DFT (r2SCAN) predicts that In4Al2As3Sb3 (P3m1) (remark: without LO-TO splitting) has a maximum zone-center phonon frequency (no LO-TO splitting) of 314 cm^-1.
hybrid DFT (HSE06) predicts that ordered Zn0.5Cd0.25Hg0.25S0.75Se0.25 (Pm) ((001) in-plane biaxial strain of +2.4%, no out-of-plane cell relaxation) (remark: without LO-TO splitting) has a maximum zone-center phonon frequency (no LO-TO splitting) of 288 cm^-1.
PET-MAD-S 1.6 (machine-learned potential) gives Zr8CuRuRh2 (I4/mmm) (remark: without LO-TO splitting) a maximum zone-center phonon frequency (no LO-TO splitting) of 223 cm^-1.
DFT (PBEsol) gives CdAs2 (I4122) ([110] axis strained uniaxially by -2.25%) (remark: without LO-TO splitting) a maximum zone-center phonon frequency (no LO-TO splitting) of 253 cm^-1.
DFT (PBEsol) gives B6Sb5P (P31m) (+3% shear deformation between [11-20] and [0001]) (remark: without LO-TO splitting) a maximum zone-center phonon frequency (no LO-TO splitting) of 698 cm^-1.
DFT (LDA) gives CoTeI (Pmmn) (+2.4% uniaxial strain along [100]) (remark: without LO-TO splitting) a maximum zone-center phonon frequency (no LO-TO splitting) of 249 cm^-1.
DFT (r2SCAN) predicts that wurtzite GaN (P63mc) ([1-100] axis strained uniaxially by +2.4%) (remark: without LO-TO splitting) has a maximum zone-center phonon frequency (no LO-TO splitting) of 689 cm^-1. Experiment gives unstrained GaN (P63mc) a highest zone-centre phonon of 692 cm⁻¹ (300 K, inelastic x-ray scattering).
hybrid DFT (HSE06) gives Ta2RhCu (P4/mmm) (remark: without LO-TO splitting) a maximum zone-center phonon frequency (no LO-TO splitting) of 210 cm^-1.
MACE-MPA-0 (machine-learned potential) predicts that NiSi2P3 (Imm2) ([100] axis strained uniaxially by +3%) (remark: without LO-TO splitting) has a maximum zone-center phonon frequency (no LO-TO splitting) of 381 cm^-1.
DFT (PBEsol) predicts that cubic BaZrO3 (remark: without LO-TO splitting) has a maximum zone-center phonon frequency (no LO-TO splitting) of 508 cm^-1. When it is measured, the highest zone-centre phonon is 516 cm⁻¹ (cubic perovskite, single crystal, infrared reflectivity with Kramers-Kronig analysis).
DFT (r2SCAN) gives Ba4MgTe5 (R-3m) (remark: without LO-TO splitting) a maximum zone-center phonon frequency (no LO-TO splitting) of 199 cm^-1.
DFT (PBEsol) predicts that LaTeSe2O (P4/nmm) (remark: without LO-TO splitting) has a maximum zone-center phonon frequency (no LO-TO splitting) of 438 cm^-1.
PET-MAD-S 1.6+D3(BJ) (machine-learned potential) predicts that Cd2ZnO3 (Cc) (pressurized to 10 GPa) (remark: without LO-TO splitting) has a maximum zone-center phonon frequency (no LO-TO splitting) of 522 cm^-1.
SevenNet-l3i5 (machine-learned potential) predicts that Sr2AlNbO6 (I4/m) (remark: doubtful; without LO-TO splitting) has a maximum zone-center phonon frequency (no LO-TO splitting) of 815 cm^-1.
DFT (PBEsol) predicts that Ga3SbS3 (Cm) (remark: without LO-TO splitting) has a maximum zone-center phonon frequency (no LO-TO splitting) of 380 cm^-1.
vdW-DF2 predicts that Li2PbF6 (P-31m) (remark: without LO-TO splitting) has a maximum zone-center phonon frequency (no LO-TO splitting) of 453 cm^-1.
PET-OMat-S (machine-learned potential) predicts that Sc6RuP2 (P-62m) (remark: without LO-TO splitting) has a maximum zone-center phonon frequency (no LO-TO splitting) of 293 cm^-1.
PET-MAD-S 1.6 (machine-learned potential) predicts that In5P2As3 (R3m) (remark: without LO-TO splitting) has a maximum zone-center phonon frequency (no LO-TO splitting) of 323 cm^-1.
DFT (PBEsol) gives W3NbC2Si2 (P3m1) (remark: without LO-TO splitting) a maximum zone-center phonon frequency (no LO-TO splitting) of 631 cm^-1.
MACE-MPA-0 (machine-learned potential) predicts that HfIr7 (Fm-3m) (remark: without LO-TO splitting) has a maximum zone-center phonon frequency (no LO-TO splitting) of 174 cm^-1.
DFT (PBEsol) predicts that KAgMgS2 (P2/c) (remark: without LO-TO splitting) has a maximum zone-center phonon frequency (no LO-TO splitting) of 372 cm^-1.
PET-OMat-S+D3(BJ) (machine-learned potential) gives Li2Ba2BiAs (P-6m2) (remark: without LO-TO splitting) a maximum zone-center phonon frequency (no LO-TO splitting) of 369 cm^-1.
DFT (PBEsol) gives NbNiCo4 (F-43m) (remark: without LO-TO splitting) a maximum zone-center phonon frequency (no LO-TO splitting) of 420 cm^-1.
DFT (PBEsol) predicts that HfNbMo2N4 (P3m1) (remark: without LO-TO splitting) has a maximum zone-center phonon frequency (no LO-TO splitting) of 644 cm^-1.
DFT (PBEsol) gives ordered GaP0.25As0.25Sb0.5 (R3m) (pressurized to 1.5 GPa) (remark: without LO-TO splitting) a maximum zone-center phonon frequency (no LO-TO splitting) of 353 cm^-1.
DFT (PBEsol) gives K4ZnSb2 (R-3m) (+2% isotropic strain within the (10-10) plane) (remark: without LO-TO splitting) a maximum zone-center phonon frequency (no LO-TO splitting) of 274 cm^-1.
PET-MAD-S 1.6 (machine-learned potential) gives Rh3Al5 (Cmm2) (remark: without LO-TO splitting) a maximum zone-center phonon frequency (no LO-TO splitting) of 423 cm^-1.
DFT (r2SCAN) predicts that Fr2Ga2P2O (C2/m) (remark: without LO-TO splitting) has a maximum zone-center phonon frequency (no LO-TO splitting) of 641 cm^-1.
PET-OMAD-S (machine-learned potential) gives BaWAs3 (C2/m) (pressurized to 3 GPa) (remark: without LO-TO splitting) a maximum zone-center phonon frequency (no LO-TO splitting) of 295 cm^-1.
DFT (PBEsol) predicts that CaO3 (Aea2) ((001) in-plane biaxial strain of +1.5%, no out-of-plane cell relaxation) (remark: without LO-TO splitting) has a maximum zone-center phonon frequency (no LO-TO splitting) of 921 cm^-1.
PET-OMat-S (machine-learned potential) predicts that Ga2AlAsSb2 (I-4m2) (remark: without LO-TO splitting) has a maximum zone-center phonon frequency (no LO-TO splitting) of 228 cm^-1.
DFT (PBEsol) predicts that B3PAsSb (Imm2) (pressurized to 6 GPa) (remark: without LO-TO splitting) has a maximum zone-center phonon frequency (no LO-TO splitting) of 753 cm^-1.